First-principles data

[LDA] AgSb2Au [Cmmm], at 1.5 GPa: unit-cell edge length a = 3.063 Å, b-axis lattice constant = 5.590 Å, lattice constant c = 9.885 Å, volumetric mass density = 10.76 g/cm³, ⟨dNN⟩ = 2.900 Å, shortest Au–neighbor distance in the first coordination shell = 2.893 Å
[PBE] CoTe [P6_3/mmc], +0.75% biaxial strain parallel to (0001): unit-cell edge length a = 3.940 Å, lattice constant c = 5.269 Å, volumetric mass density = 8.745 g/cm³, ⟨dNN⟩ = 2.629 Å, shortest Te–neighbor distance in the first coordination shell = 2.629 Å, largest Te–ligand distance in the first coordination shell = 2.629 Å; vs measured: unstrained CoTe (B8, P63/mmc): density 8.77 g/cm³; unstrained CoTe (NiAs type, P63/mmc): a = 3.89, c = 5.36 Å
[PBE] Ga2In3BN6 [P3m1]: unit-cell edge length a = 3.321 Å, lattice constant c = 16.30 Å, volumetric mass density = 6.175 g/cm³, ⟨dNN⟩ = 1.929 Å, shortest B–neighbor distance in the first coordination shell = 1.482 Å, largest B–ligand distance in the first coordination shell = 1.482 Å
[PBE+U] Pt9GdMg2 [P4/mbm]: unit-cell edge length a = 9.022 Å, lattice constant c = 5.257 Å
[PBE] ordered Hf0.5Ti0.5N [Pmmn]: unit-cell edge length a = 3.130 Å, b-axis lattice constant = 4.420 Å, lattice constant c = 6.235 Å, volumetric mass density = 9.794 g/cm³, ⟨dNN⟩ = 2.171 Å, shortest N–neighbor distance in the first coordination shell = 2.138 Å
[PBE+D3(BJ)] SnHfSSe3 [P3m1]: unit-cell edge length a = 3.743 Å, lattice constant c = 12.06 Å, volumetric mass density = 6.426 g/cm³, ⟨dNN⟩ = 2.650 Å, shortest S–neighbor distance in the first coordination shell = 2.553 Å, largest S–ligand distance in the first coordination shell = 2.553 Å
[PBE] AlNaSi [P4/nmm], +0.5% biaxial strain parallel to (110): unit-cell edge length a = 4.136 Å, lattice constant c = 7.385 Å, volumetric mass density = 2.052 g/cm³, ⟨dNN⟩ = 2.761 Å, shortest Si–neighbor distance in the first coordination shell = 2.577 Å, largest Si–ligand distance in the first coordination shell = 2.577 Å; vs measured: unstrained AlNaSi (anti-PbFCl type, P4/nmm): a = 4.122, c = 7.363 Å (single crystal, single-crystal XRD)
[PBE] PdCo3 [P-6m2]: unit-cell edge length a = 2.607 Å, lattice constant c = 8.269 Å, volumetric mass density = 9.660 g/cm³, ⟨dNN⟩ = 2.493 Å
[r²SCAN] karrooite (Ti2MgO5), +2% biaxial strain parallel to (100): unit-cell edge length a = 3.679 Å, b-axis lattice constant = 9.923 Å, lattice constant c = 10.20 Å, volumetric mass density = 3.567 g/cm³, ⟨dNN⟩ = 1.899 Å, shortest O–neighbor distance in the first coordination shell = 1.819 Å; vs measured: Ti2MgO5 (Cmcm): a = 3.739, b = 9.719, c = 10.016 Å (powder XRD, on the paper's own axes); unstrained Ti2MgO5 (Cmcm): density 3.58 g/cm³
[PBE] InTaCSn [P3m1], at p = 0.5 GPa: unit-cell edge length a = 3.422 Å, lattice constant c = 8.055 Å, volumetric mass density = 8.668 g/cm³, ⟨dNN⟩ = 2.225 Å, d_avg (Ta site to first-shell neighbours) = 1.918 Å
[PBE] NiCo2Ti3Si3 [Amm2], +0.75% biaxial strain parallel to (001): unit-cell edge length a = 3.731 Å, b-axis lattice constant = 10.52 Å, lattice constant c = 6.040 Å, volumetric mass density = 5.665 g/cm³, ⟨dNN⟩ = 2.416 Å, shortest Ti–neighbor distance in the first coordination shell = 2.575 Å
[PBEsol] Ru2WTa [Pmmm], at p = 15 GPa: unit-cell edge length a = 2.835 Å, b-axis lattice constant = 3.594 Å, lattice constant c = 5.640 Å, volumetric mass density = 16.38 g/cm³, ⟨dNN⟩ = 2.682 Å, shortest Ta–neighbor distance in the first coordination shell = 2.701 Å
[PBE+U] NbFeAgO4 [P4_122]: unit-cell edge length a = 6.591 Å, lattice constant c = 8.543 Å
[PBE+D3(BJ)] BiCuSbCl [P3m1], at p = 0.5 GPa: unit-cell edge length a = 4.003 Å, lattice constant c = 8.327 Å, volumetric mass density = 6.175 g/cm³, ⟨dNN⟩ = 2.553 Å, shortest Cl–neighbor distance in the first coordination shell = 2.386 Å, largest Cl–ligand distance in the first coordination shell = 2.386 Å
[PBE] AgW3 [P2/m], +2% biaxial strain parallel to (010): unit-cell edge length a = 5.460 Å, b-axis lattice constant = 4.418 Å, lattice constant c = 5.719 Å, volumetric mass density = 16.30 g/cm³, ⟨dNN⟩ = 2.717 Å, shortest W–neighbor distance in the first coordination shell = 2.658 Å
[r²SCAN] Al2NiCo [P2_1], at p = 9 GPa: unit-cell edge length a = 4.494 Å, b-axis lattice constant = 4.490 Å, lattice constant c = 4.501 Å, volumetric mass density = 6.274 g/cm³, ⟨dNN⟩ = 2.341 Å, shortest Al–neighbor distance in the first coordination shell = 2.326 Å
[LDA] Fe3LaBa2O9 [P-3m1]: unit-cell edge length a = 5.425 Å, lattice constant c = 6.612 Å, volumetric mass density = 7.144 g/cm³, ⟨dNN⟩ = 2.067 Å, shortest La–neighbor distance in the first coordination shell = 2.616 Å, largest La–ligand distance in the first coordination shell = 2.713 Å
[r²SCAN] ordered In0.4Ga0.6As [Imm2], -1.6% biaxial strain parallel to (001): unit-cell edge length a = 4.060 Å, b-axis lattice constant = 20.30 Å, lattice constant c = 5.945 Å, volumetric mass density = 5.513 g/cm³, ⟨dNN⟩ = 2.479 Å, shortest Ga–neighbor distance in the first coordination shell = 2.443 Å
[PBEsol] Al3Rh [Pm-3m], under uniaxial strain of +2% in the [111] direction: unit-cell edge length a = 3.861 Å, volumetric mass density = 5.307 g/cm³, ⟨dNN⟩ = 2.706 Å, shortest Rh–neighbor distance in the first coordination shell = 2.706 Å, largest Rh–ligand distance in the first coordination shell = 2.754 Å, average transverse strain = -0.655 %
[PBEsol] TaZrN2 [P-6m2], at p = 2 GPa: unit-cell edge length a = 3.030 Å, lattice constant c = 5.521 Å, volumetric mass density = 11.35 g/cm³, ⟨dNN⟩ = 2.208 Å, average Zr-site bond length (6 nearest neighbors) = 2.271 Å
[PBE+D3(BJ)] Mo2S3Se [P3m1], +1.2% uniaxial strain along [1-100]: unit-cell edge length a = 3.206 Å, lattice constant c = 12.21 Å, volumetric mass density = 5.650 g/cm³, ⟨dNN⟩ = 2.421 Å, shortest S–neighbor distance in the first coordination shell = 2.397 Å, largest S–ligand distance in the first coordination shell = 2.417 Å
[PBEsol] Ni3Pt2CoFe2 [Pmm2]: unit-cell edge length a = 3.589 Å, b-axis lattice constant = 3.692 Å, lattice constant c = 7.195 Å, volumetric mass density = 12.83 g/cm³, ⟨dNN⟩ = 2.486 Å
[PBE] InBP2 [R3m], -1.2% biaxial strain parallel to (0001): unit-cell edge length a = 3.637 Å, lattice constant c = 19.01 Å, volumetric mass density = 4.290 g/cm³, ⟨dNN⟩ = 2.129 Å, shortest P–neighbor distance in the first coordination shell = 1.943 Å, largest P–ligand distance in the first coordination shell = 2.185 Å
[PBE] mu-Fe6Ta7, spin polarization neglected: unit-cell edge length a = 4.979 Å, lattice constant c = 26.27 Å, volumetric mass density = 14.15 g/cm³, ⟨dNN⟩ = 2.558 Å